formula & space group & system & theory & calculated band gap [eV] & observed \\
\hline
GaCu2Zr & #225 & uniaxially strained by -2.25% along [111] & r2SCAN+rVV10+SOC & 0.00 & - \\
Pd3Al & Immm & - & r2SCAN & 0.00 & - \\
SnGaZn2Zr2 & #187 & - & HSE06 & 0.00 & - \\
In2ScN3 & #164 & -1.5% isotropic strain within the (0001) plane & LDA & 1.14 & - \\
Ag3Sb & #59 & +2.25% biaxial strain in (010), no Poisson relaxation & HSE06 & 0.00 & unstrained Ag3Sb (phase not stated): band gap 0 eV (metallic, no gap) \\
ordered Mg0.25Zn0.75S & #215 & - & WC & 2.42 & Mg0.25Zn0.75S (alloy, P63mc): band gap 3.95 eV (film, 300 K, optical transmission) \\
sinoite (disilicon dinitride oxide) & - & +1.5% isotropic strain within the (001) plane & HSE06 & 6.36 & - \\
IrSnSe4 & C2/m & -0.8% biaxial strain in the (100) plane & HSE06+D3(BJ) & 0.00 & - \\